hybrid DFT (HSE06) predicts that a sheet of BiSb5Se9 has an E_vac − E_VBM of 5.72 eV.

Experimentally, CdS (P63mc) has an ionisation energy of 7.26 eV (photoemission). vdW-DF-cx predicts that the hexagonal CdS(11-20) surface in P6_3/mmc (11.5 Å thin film) has an E_vac − E_VBM of 6.26 eV.

DFT-PBEsol gives the Si-I(110) surface (H-capped slab of thickness 3.8 Å) an E_vac − E_VBM of 5.08 eV.

WC predicts that the rhombohedral CsRbH2(11-20) surface in R-3m (8.8 Å thin film) has an E_vac − E_VBM of 3.05 eV.

PBE0@PBE gives a sheet of Mo2SeS2Te (remark: doubtful) an E_vac − E_VBM of 5.60 eV.

r2SCAN+D3(BJ)-ATM predicts that the tetragonal ScInN2(110) surface in P4/mmm (6.9 Å thin film) has an E_vac − E_VBM of 3.81 eV.

r2SCAN+rVV10 predicts that the (001) surface of Sr2HfZrO6 in P21/c (5.9 Å film) has an E_vac − E_VBM of 5.24 eV.

DFT-PBE predicts that the trigonal CaZn2Sb2(10-11) surface in P-3m1 (6.9 Å thin film) has an E_vac − E_VBM of 4.26 eV.

DFT-PBEsol predicts that a (001) film of HfO2 (≈8-Å-thick layer) has an E_vac − E_VBM of 5.22 eV.

DFT-PBEsol gives the (0001) surface of α-quartz GeO2 in P3221 (9.5 Å film) an E_vac − E_VBM of 8.25 eV.

DFT (LDA) gives a sheet of hexagonal Ga2SeS in P6_3mc (4-layer-thick film) (remark: doubtful) an E_vac − E_VBM of 4.96 eV.

Experiment gives GeS (orthorhombic layered, Pnma) an ionisation energy of 5.74 eV (XPS). hybrid DFT (HSE06) gives a sheet of alpha-GeS (2-layer-thick film) an E_vac − E_VBM of 5.46 eV.